Computed values

* Ca2Zr2PbGeO10 (#1): EV93 (remark: doubtful) directionally averaged hole effective mass (harmonic mean) 3.286 m_e
* Ni2GaAl (#225): PET-OMAD-S (machine-learned potential) (remark: without LO-TO splitting) ω_max(Γ) 302 cm⁻¹
* Mg2HgZnTe3S (#8): DFT (r2SCAN) conduction-band effective mass 0.16 m_e
* wolframite-type InVO4 (P2/c), +1.5% biaxial strain in the (001) plane: DFT (PBEsol) atomic volume 11.1 Å³/atom; vs lab value: unstrained InVO4 (Cmcm): volume 13.53 Å³/atom (diffraction)
* Hf3ZrTa2Nb2Ge4 (#5): hybrid DFT (HSE06) computed band gap 0.00 eV
* SnPbSe4O12 (#2): DFT (r2SCAN) directionally averaged hole effective mass (harmonic mean) 2.958 m_e, highest phonon frequency at q = 0 for the cell used in the calculation 862.4 cm⁻¹, alloy formation enthalpy from the P21/c parent compounds SnSe2O6 and PbSe2O6 -0.270 meV per atom
* wurtzite aluminium phosphide: hybrid DFT (HSE06) computed direct band gap 3.257 eV; vs lab value: AlP (zincblende, F-43m): smallest direct gap 3.63 eV (at zone centre, extrapolated to 0 K)
* Ti3VCN3 (#99): hybrid DFT (HSE06) formation energy -1.46 eV per atom
* CdZnSe2 (#122): DD-RSH-CAM computed band gap 2.28 eV; vs lab value: CdZnSe2 (alloy, F-43m): band gap 2.1 eV (experimental value quoted from Adachi's 2009 compilation)
* Ba2SrSO6 (#225): DFT-LDA (remark: without LO-TO splitting) ω_max(Γ) 763 cm⁻¹
* ScGaN2 (#8), +1% uniaxial deformation along [010]: LAK computed band gap 2.58 eV
* Rb2TlInBr4 (#10): mTASK (remark: doubtful) directionally averaged hole effective mass (harmonic mean) 3.046 m_e
* MoRuIrO6 (#156), biaxially strained by -0.5% in the (0001) plane: PET-OMat-S (machine-learned potential) strain-induced change in total energy 0.651 meV per atom, average in-plane stress (tensile positive) -2.090 GPa
* Ga2AlBAs4 (#156): hybrid DFT (HSE06) computed band gap 0.58 eV
* TaNb2Mo2Rh (#107), under an applied pressure of 4 GPa: hybrid DFT (HSE06) density of states within about 0.4 eV of the Fermi energy 0.464 states/eV per atom
* Rb2AsBr5 (#107): DFT (PBEsol) formation energy -1.26 eV per atom
* Ta4Cu3 (#191): SevenNet-l3i5 (machine-learned potential) Voigt–Reuss–Hill shear modulus 59.57 GPa, Young's modulus (Voigt–Reuss–Hill average) 160.8 GPa, second-order elastic constant C11 265.5 GPa, second-order elastic constant C12 146.1 GPa, second-order elastic constant C13 117.4 GPa, second-order elastic constant C33 310.4 GPa
* In2SnBi2 (#12), biaxially strained by -1% in the (100) plane: DFT (r2SCAN) longest center-to-vertex distance in the Sn coordination polyhedron 3.794 Å, strain perpendicular to the (100) plane 1.104 %
* CaAg4P2 (#65): DFT (PBEsol) (remark: without LO-TO splitting) ω_max(Γ) 399 cm⁻¹
* Sc4HfTiIr6 (#12), biaxially strained by +1% in the (100) plane: PET-OMat-S (machine-learned potential) strain-induced change in total energy 2.837 meV per atom, average in-plane stress (tensile positive) 2.669 GPa
* TlNaTeBr4Cl2 (C2): DFT (r2SCAN) softest optical mode frequency at q = 0 (negative if unstable) 13.13 cm⁻¹
* AlB2-type vanadium diboride: DFT (r2SCAN) softest optical mode frequency at q = 0 (negative if unstable) 480.1 cm⁻¹
* CuAgIn2S4 (#82): WC formation energy -0.48 eV per atom
* AlLuO3 (#187): hybrid DFT (HSE06) computed direct band gap 4.455 eV